Simulation summary

Compound	Symmetry	Case	measured	Functional	Remark	Result
MgAgSn	F4̄3m, No. 216	-	-	BEEF-vdW	-	DOS near E_F (about ±0.2 eV) 0.359 states/eV per atom; mean magnitude of the group velocity on the Fermi surface 9.835 10⁵ m/s; Drude ħω_p (rms average over x, y and z) 6.586 eV; ⟨ρλ⟩ (orientational average) 12.01 10⁻¹⁶ Ω m²
BiSeI	P63mc	-	BiSeI (Pnma): smallest direct gap = 1.39 eV (film, room-temperature photoluminescence peak)	DFT-LDA	-	calculated smallest direct gap 1.592 eV
TiO	P-62m	-	-	r2SCAN meta-GGA	without LO-TO splitting	highest optical phonon frequency at Γ 590 cm^-1
ScAl2GaN4	Pmm2	on the lattice of YAl2GaN4	-	HSE06 hybrid DFT	-	calculated smallest direct gap 3.770 eV